DFT results

| Crystal | Symmetry | System | Method | Mean atomic volume [Å³/atom] | lab value |
|---|---|---|---|---|---|
| monoclinic CaZrBi2 | C2/m, monoclinic | - | PET-OMAD-S (machine-learned potential) | 28.9 | - |
| FePSe | Pmn21 | - | hybrid DFT (HSE06) | 14.8 | - |
| rhombohedral ordered Cd0.5Hg0.5Te | R3m, rhombohedral | - | PET-OMAD-S (machine-learned potential) | 34.4 | - |
| orthorhombic LaYSc2Sb2 | Imma, orthorhombic | - | DFT (r2SCAN) | 27.2 | - |
| K2NiF4-type Cs2CdCl4 | - | - | hybrid DFT (HSE06) | 34.6 | volume = 33.36 Å³/atom (diffraction) |
| Heusler NbRu2Al | - | +0.5% [111] uniaxial strain | r2SCAN+rVV10 | 14.5 | unstrained NbRu2Al (Fm-3m): volume = 14.43 Å³/atom (diffraction) |
| rhombohedral ScAgSe2 | R3m, rhombohedral | -1.5% [0001] uniaxial strain | MS-B86bl | 24.1 | - |
| monoclinic MoGeO2 | C2/m, monoclinic | (010) in-plane biaxial strain of -1% | hybrid DFT (HSE06) | 11.4 | - |
| tetragonal Sr2PtZnN | P4/mmm, tetragonal | - | AM05 | 22.2 | - |
| monoclinic ordered MgS0.6Se0.4 | Cm, monoclinic | - | PET-OMAD-S (machine-learned potential) | 23.9 | - |
| monoclinic CaTa2O6 | C2/m, monoclinic | - | r2SCAN+rVV10 | 13.6 | CaTa2O6 (Pnma): volume = 12.41 Å³/atom (diffraction) |
| orthorhombic PbYAgS2Se | Cmcm, orthorhombic | - | PET-OMAD-S (machine-learned potential) | 23.0 | - |
| 1T-NbSe2 | - | - | DFT (LDA) | 20.1 | NbSe2 (P-6m2): volume = 21.56 Å³/atom (diffraction) |
| ZrTiCSe | P-6m2 | - | BEEF-vdW | 15.1 | - |
| spinel TiS2 | - | (110) in-plane biaxial strain of -0.75% | PET-MAD-S 1.6+D3(BJ) (machine-learned potential) | 18.8 | unstrained TiS2 (C2/m): volume = 39.12 Å³/atom (diffraction) |
| tetragonal Sr2NbO4 | I4/mmm, tetragonal | - | SCAN+rVV10 | 14.5 | - |
| WSi3O8 | Immm | - | SevenNet-l3i5 (machine-learned potential) | 9.2 | - |
| Hf2AgNi3Al2 | P-4m2 | - | DFT (r2SCAN) | 14.8 | - |
| rhombohedral Lu6TeS12 | R-3, rhombohedral | - | PET-OMat-S (machine-learned potential) | 22.8 | - |
| rhombohedral Be2Cd3S3Se2 | R3m, rhombohedral | - | DFT (r2SCAN) | 22.0 | - |
| rhombohedral VFeF6 | R-3, rhombohedral | (0001) in-plane biaxial strain of +1% | MACE-MPA-0 (machine-learned potential) | 15.2 | - |
| BaAgSi2P3 | P21/m | - | DFT (r2SCAN) | 23.3 | - |
| Sn2Ge3Se6 | C2 | - | WC | 25.0 | - |
| CaF2-type CoSi2 | - | (111) in-plane biaxial strain of +2% | DFT (LDA) | 12.6 | unstrained CoSi2 (Fm-3m): volume = 12.87 Å³/atom (diffraction) |
| orthorhombic ordered In0.25Al0.75P0.5Sb0.25As0.25 | Amm2, orthorhombic | - | DFT (r2SCAN) | 24.4 | - |
| tetragonal ordered Si0.125Ge0.875 | P-4m2, tetragonal | - | DFT (LDA) | 21.5 | - |
| tetragonal Sc3Pd2Ag | P4/mmm, tetragonal | - | DFT (LDA) | 17.5 | - |
| α-CaH2 | - | - | DFT (PBEsol) | 11.4 | volume = 12.25 Å³/atom (150 K, diffraction) |
| rhombohedral ZrPdSi2 | R-3m, rhombohedral | - | MS2 | 16.1 | - |
| orthorhombic TaW3Ni2 | Fmm2, orthorhombic | - | BEEF-vdW | 14.7 | - |
| triclinic Ta8MnMo | P-1, triclinic | - | MACE-MPA-0 (machine-learned potential) | 17.2 | - |
| stannite Cu2ZnSnS4 | - | - | AM05 | 19.6 | Cu2ZnSnS4 (I-4): volume = 20.02 Å³/atom (293 K, diffraction) |